First-principles data

At the MACE-MPA-0 (machine-learned potential) level, MnCdTe₂ (space group P3m1, #156) (remark: not the ground state) shows a Hill shear modulus of 12.82 GPa, a Young's modulus (Voigt–Reuss–Hill average) of 34.69 GPa, a C11 of 59.25 GPa, a C12 of 33.82 GPa, a C13 of 26.88 GPa and a C33 of 61.51 GPa.
At the PET-MAD-S 1.6 (machine-learned potential) level, Ta₆B₄AlSi (space group C2/m, #12) shows a Hill shear modulus of 122.9 GPa, a Young's modulus (Voigt–Reuss–Hill average) of 302.8 GPa and a maximum phonon frequency at Γ (simulation cell) of 709.2 1/cm.
At the DFT (PBE) level, TiZr₃O₈ (space group C222, #21) shows a Hill shear modulus of 42.23 GPa, a Young's modulus (Voigt–Reuss–Hill average) of 117.2 GPa, a TiO₂–ZrO₂ mixing energy (I41/amd endmembers as reference) of 18.77 meV atom⁻¹, a VRH Poisson's ratio of 0.388, a polycrystalline longitudinal sound velocity of 7.159 km/s and a S-wave velocity of the polycrystalline material of 3.065 km/s.
At the MACE-MPA-0 (machine-learned potential) level, Ni₂Co₆SiGe₃ (space group Pm, #6) shows a Hill shear modulus of 77.93 GPa, a Young's modulus (Voigt–Reuss–Hill average) of 206.9 GPa, a maximum phonon frequency at Γ (simulation cell) of 341.7 1/cm, a Co₃NiGe₂–Co₃NiSi₂ mixing energy (Pm endmembers as reference) of 7.476 meV atom⁻¹, a VRH Poisson's ratio of 0.327 and a polycrystalline longitudinal sound velocity of 5.905 km/s.
According to PET-OMAD-S (machine-learned potential), CsCl-type CuSc has a Hill shear modulus of 40.73 GPa, a Young's modulus (Voigt–Reuss–Hill average) of 106.2 GPa, a C11 of 126.0 GPa, a C12 of 72.51 GPa, a C44 of 53.98 GPa and a VRH Poisson's ratio of 0.304.
According to DFT (PBE), Sn₃Si₅ (space group Pm, #6) has a Hill shear modulus of 42.03 GPa and a Young's modulus (Voigt–Reuss–Hill average) of 103.0 GPa.
According to PET-OMat-S (machine-learned potential), AuCu3Sn4 (space group C2/m) has a Hill shear modulus of 30.61 GPa, a Young's modulus (Voigt–Reuss–Hill average) of 80.99 GPa, a VRH Poisson's ratio of 0.323, a polycrystalline longitudinal sound velocity of 3.671 km/s, a S-wave velocity of the polycrystalline material of 1.877 km/s and a ΘD (elastic) of 228.4 K.
At the PET-OMat-S (machine-learned potential) level, TiWO₄ (space group Imm2, #44) shows a Hill shear modulus of 24.21 GPa, a Young's modulus (Voigt–Reuss–Hill average) of 67.81 GPa, a VRH Poisson's ratio of 0.401, a polycrystalline longitudinal sound velocity of 5.806 km/s, a S-wave velocity of the polycrystalline material of 2.365 km/s and a ΘD (elastic) of 299.2 K.
At the DFT (PBEsol) level, Cd₂GeSiO₆ (space group R3, #146) shows a Hill shear modulus of 60.84 GPa, a Young's modulus (Voigt–Reuss–Hill average) of 163.6 GPa, a C11 of 332.8 GPa, a C12 of 148.9 GPa, a C13 of 100.6 GPa and a C33 of 247.2 GPa.
At the MACE-MPA-0 (machine-learned potential) level, ZrHfInTlO₆ (space group Cm, #8) shows a Hill shear modulus of 19.71 GPa, a Young's modulus (Voigt–Reuss–Hill average) of 51.40 GPa, a maximum phonon frequency at Γ (simulation cell) of 764.6 1/cm, a TlInZr₂O₆–TlInHf₂O₆ mixing energy (Amm2 endmembers as reference) of -1.910 meV atom⁻¹, a VRH Poisson's ratio of 0.304 and a polycrystalline longitudinal sound velocity of 3.583 km/s.
At the MACE-MPA-0 (machine-learned potential) level, LiSbSn₂O₆ (space group R3, #146) shows a Hill shear modulus of 40.62 GPa, a Young's modulus (Voigt–Reuss–Hill average) of 105.3 GPa, a C11 of 152.8 GPa, a C12 of 88.95 GPa, a C13 of 41.42 GPa and a C33 of 137.2 GPa.
At the DFT (PBEsol) level, InAl₂B₃N₆ (space group P31m, #157) shows a Hill shear modulus of 96.34 GPa, a Young's modulus (Voigt–Reuss–Hill average) of 253.2 GPa, a maximum phonon frequency at Γ (simulation cell) of 1047 1/cm, a VRH Poisson's ratio of 0.314, a polycrystalline longitudinal sound velocity of 8.949 km/s and a S-wave velocity of the polycrystalline material of 4.657 km/s.
At the DFT (PBEsol) level, FeBi₂ScO₆ (space group R3, #146) (remark: not the ground state) shows a Hill shear modulus of 43.04 GPa, a Young's modulus (Voigt–Reuss–Hill average) of 114.3 GPa, a C11 of 216.4 GPa, a C12 of 123.6 GPa, a C13 of 57.98 GPa and a C33 of 136.2 GPa.
At the DFT (PBEsol) level, SnSiO₄ (space group Pnc2, #30) shows a Hill shear modulus of 86.77 GPa, a Young's modulus (Voigt–Reuss–Hill average) of 229.4 GPa, a maximum phonon frequency at Γ (simulation cell) of 802.3 1/cm, a VRH Poisson's ratio of 0.322, a polycrystalline longitudinal sound velocity of 7.444 km/s and a S-wave velocity of the polycrystalline material of 3.814 km/s.
According to PET-OMat-S (machine-learned potential), B2 CoAl has a Hill shear modulus of 101.7 GPa, a Young's modulus (Voigt–Reuss–Hill average) of 255.8 GPa, a VRH Poisson's ratio of 0.258, a polycrystalline longitudinal sound velocity of 7.116 km/s, a S-wave velocity of the polycrystalline material of 4.064 km/s and a ΘD (elastic) of 594.1 K. In the lab, CoAl (Pm-3m) shows a Young's modulus of 294 GPa (B2) and a Debye temperature of 630 K (calorimetric, adiabatic low-temperature calorimetry).
At the PET-OMAD-S+D3(BJ) (machine-learned potential) level, W2Mo2Se6TeS (space group P3m1) shows a Hill shear modulus of 46.95 GPa, a Young's modulus (Voigt–Reuss–Hill average) of 116.1 GPa, a C11 of 200.3 GPa, a C12 of 55.79 GPa, a C13 of 25.91 GPa and a C33 of 97.19 GPa.
At the DFT (PBEsol) level, GaIn₂AsSb₂ (space group P3m1, #156) shows a Hill shear modulus of 23.21 GPa, a Young's modulus (Voigt–Reuss–Hill average) of 60.11 GPa, a C11 of 82.13 GPa, a C12 of 34.33 GPa, a C13 of 28.93 GPa and a C33 of 90.83 GPa.
At the SevenNet-0 (machine-learned potential) level, Ni₅Co₃Ge₅Si₃ (space group Pm, #6) shows a Hill shear modulus of 37.44 GPa, a Young's modulus (Voigt–Reuss–Hill average) of 103.7 GPa, a maximum phonon frequency at Γ (simulation cell) of 351.6 1/cm, a VRH Poisson's ratio of 0.385, a polycrystalline longitudinal sound velocity of 5.194 km/s and a S-wave velocity of the polycrystalline material of 2.248 km/s.
According to DFT-LDA, A7 P (space group R-3m) (remark: doubtful: differences from other cells or methods may come from unequal k-meshes, smearings or other settings) has a Hill shear modulus of 74.80 GPa, a Young's modulus (Voigt–Reuss–Hill average) of 165.1 GPa, a C11 of 201.9 GPa, a C12 of 54.97 GPa, a C13 of 17.77 GPa and a C33 of 95.26 GPa. Measurements on P (plastic crystal phase) find a shear modulus of 1.8 GPa. Measurements on P (white, I-43m) find a Young's modulus of 4.61 GPa.
At the PET-MAD-S 1.6 (machine-learned potential) level, Al₃SbAs₂ (space group Cmc2₁, #36) shows a Hill shear modulus of 35.55 GPa, a Young's modulus (Voigt–Reuss–Hill average) of 89.53 GPa, a maximum phonon frequency at Γ (simulation cell) of 353.0 1/cm and an AlSb–AlAs mixing energy (P63mc endmembers as reference) of 20.24 meV atom⁻¹.
According to SevenNet-l3i5 (machine-learned potential), ZnMg₄O₅ (space group I4/m, #87) has a Hill shear modulus of 90.83 GPa, a Young's modulus (Voigt–Reuss–Hill average) of 226.7 GPa, a C11 of 255.5 GPa, a C12 of 90.80 GPa, a C13 of 101.9 GPa and a C33 of 248.1 GPa.
According to PET-OMat-S (machine-learned potential), WHfN₂ (space group P6̄m2, #187) has a Hill shear modulus of 190.2 GPa, a Young's modulus (Voigt–Reuss–Hill average) of 472.8 GPa, a C11 of 561.0 GPa, a C12 of 146.6 GPa, a C13 of 185.6 GPa and a C33 of 609.0 GPa.
At the MACE-MPA-0 (machine-learned potential) level, CsScMoWO8 (space group P3m1) shows a Hill shear modulus of 16.23 GPa, a Young's modulus (Voigt–Reuss–Hill average) of 39.18 GPa, a maximum phonon frequency at Γ (simulation cell) of 949.4 1/cm, a CsScMo₂O₈–CsScW₂O₈ mixing energy (P3̄m1 endmembers as reference) of -0.356 meV atom⁻¹, a VRH Poisson's ratio of 0.207 and a polycrystalline longitudinal sound velocity of 3.429 km/s.
According to DFT (PBEsol), Ga₅AlN₆ (space group P31m, #157) has a Hill shear modulus of 108.8 GPa, a Young's modulus (Voigt–Reuss–Hill average) of 274.3 GPa, an AlN–GaN mixing energy (P63mc endmembers as reference) of 1.960 meV atom⁻¹, a VRH Poisson's ratio of 0.261, an empirical Vickers hardness estimate of 16.43 GPa and a polycrystalline longitudinal sound velocity of 7.699 km/s.